Simulation summary

Na₃MoO₄Cl (P4/nmm)
functional: vdW-DF2
cell length a: 7.573 Å
c-axis length: 5.384 Å
observed: a = 7.494, c = 5.341 Å (296 K, diffraction)

ZrAu₂ (I4/mmm)
functional: r2SCAN, corrected for spin-orbit coupling
ΔHf: -0.67 eV atom⁻¹

PrScO₃ (Pnma)
functional: r2SCAN meta-GGA
remark: 4f levels left out
calculated band-gap energy: 4.88 eV
observed: band gap = 4.74 eV

cubic InAs (F-43m)
functional: BLYP
incompressibility: 40 GPa
observed: bulk modulus = 59.2 GPa (4-coordinated)

rock-salt NbC (Fm-3m)
functional: BEEF-vdW
νTO(Γ): 514 cm-1
observed: zone-centre TO phonon = 17 THz (zone-centre optical mode, TO and LO not distinguished)

Heusler Rh2MnSn (Fm-3m)
functional: r2SCAN+D4
net spin moment: 1.25 μB/atom
observed: saturation moment per atom = 0.775 μB (L2_1)

LaPt (Cmcm)
functional: vdW-DF3-opt2
cell volume per atom: 24.9 Å³ per atom

NaCl-type BaSe
functional: r2SCAN+D3
aggregate shear modulus: 23.6 GPa
Young's modulus (isotropic average): 59.2 GPa
ν_iso: 0.255
second-order elastic constant C11: 94.0 GPa
second-order elastic constant C12: 13.5 GPa
second-order elastic constant C13: 13.5 GPa

CaAlSiN₃ (Cc), structure relaxed at the r²SCAN level
functional: CAM-B3LYP
calculated band-gap energy: 7.86 eV
observed: CaAlSiN3 (orthorhombic, Cmc21): band gap = 4.91 eV

KGaSnSe₄ (I222), using the r2SCAN-rVV10 relaxed structure
functional: mTASK
calculated min. direct gap: 2.81 eV
observed: KGaSnSe4 (γ, cubic, Pa-3): band gap = 2.1 eV

cubic RbCaF₃
functional: r2SCAN meta-GGA
cohesive energy E_coh: 4.80 eV atom⁻¹

ZnS2 (Pa-3)
functional: vdW-DF3-opt2
ΔHf: -0.47 eV atom⁻¹